Computed values

Crystal	Symmetry	System	Functional	Remark	Result	experiment
tetragonal CrMoO6	P4mm	-	GGA-PBEsol	doubtful: it relaxed to a cell whose proportions differ from the given one's by over 8%; without LO-TO splitting	highest phonon wavenumber at q = 0 (without LO–TO splitting) 1037 cm⁻¹	-
CuPt-ordered In0.5Ga0.5Sb	-	at 2 GPa	PET-OMAD-S+D3(BJ) (machine-learned potential)	-	frequency of the lowest Γ-point optical mode (negative values denote imaginary frequencies) 28.25 cm⁻¹	-
rhombohedral TiIn3O6	R3	+1.2% uniaxial strain along [11-20]	GGA-PBEsol	-	average volume per atom 12.3 A^3/atom	-
cubic ReO3	-	started as Im-3	r²SCAN	-	average volume per atom 13.1 A^3/atom	volume 13.02 Å³/atom (diffraction)